Computed values

| Compound | Symmetry | System | Method | Remark | Result | lab value |
|---|---|---|---|---|---|---|
| tetragonal ScTi$_{2}$Co$_{3}$ | P4/mmm | spin-restricted | r2SCAN | - | ΔE$_{f}$ -0.26 eV/atom | - |
| triclinic Fe$_{7}$O$_{8}$ | P$\bar{1}$ | - | r²SCAN+U | - | max. atomic moment 3.97 μB; magnetization 0.29 T; ferromagnetic stabilization energy relative to the lowest competing magnetic order -42 meV per magnetic atom | - |
| Bi2Fe4O9 | Pbam | - | HSE06 | - | max. atomic moment 3.99 μB; magnetization 0.00 T; ferromagnetic stabilization energy relative to the lowest competing magnetic order -186 meV per magnetic atom | ordered moment 3.52 μB (single crystal, for Fe, 15 K, single-crystal neutron diffraction) |
| cubic scandium fluoride | Pm$\bar{3}$m | - | r²SCAN+rVV10 | - | total magnetic moment per atom 0.00 Bohr magnetons per atom | - |
| trigonal Sr$_{3}$Fe$_{3}$TaSi$_{2}$O$_{14}$ | P321 | - | r²SCAN+U | - | bulk elastic modulus 98 GPa | - |
| Lu2Sn2O7 | Fd-3m | - | G0W0@r²SCAN | - | theoretical smallest vertical QP gap minus fundamental QP gap (G₀W₀ without e–h interaction) 0.00 eV | - |
| NiAs-type RhBi | - | - | r2SCAN | - | ΔE$_{f}$ -0.19 eV/atom | - |
| tetragonal Sr$_{4}$Sb$_{2}$O | I4/mmm | (110) slab | r²SCAN+rVV10 | perhaps lowered by a distortion | surface energy σ 0.49 J m-2 | - |
| hexagonal TaOs$_{3}$ | P6$_{3}$/mmc | - | r2SCAN | - | bulk elastic modulus 357 GPa | - |
| rhombohedral Ti$_{3}$Ir$_{3}$Al$_{2}$ | R3m | - | PBEsol | - | crystal density 11.21 g cm⁻³; E$_{hull}$ (compound itself excluded from the hull) 46 meV per atom; total density of states (TDOS) at E$_{F}$ 0.32 per eV per atom | - |
| hexagonal Lu$_{3}$Y | P6$_{3}$/mmc | - | r2SCAN | - | ΔE$_{f}$ 0.01 eV/atom | - |
| monoclinic Ca$_{3}$Al$_{2}$P$_{4}$ | C2/c | - | r2SCAN | - | crystal density 2.47 g cm⁻³; E$_{hull}$ (compound itself excluded from the hull) -35 meV per atom; cohesive energy 4.19 eV/atom | density 2.474 g/cm³ (monoclinic, 200 K, calculated from X-ray cell) |
| cubic ordered Mg$_{0.125}$Zn$_{0.875}$Se | F$\bar{4}$3m | - | HSE06 | - | theoretical band gap E$_{g}$ 2.42 eV | - |
| double perovskite barium manganese tungstate | - | - | r2SCAN | - | V/N 13.8 Å3/atom | - |
| tetragonal MgFePt$_{6}$ | P4/mmm | transition: Curie | r²SCAN linear response | - | mean-field Curie temperature from linear-response theory 350 K; paramagnetic Curie temperature θ$_{p}$ from linear-response theory 350 K; linear-response magnon bandwidth W 58 meV | - |
| monoclinic Ag$_{2}$CdSiSe$_{3}$S | Cm | (001) slab | r2SCAN | may be polar | surface energy σ 0.96 J m-2 | - |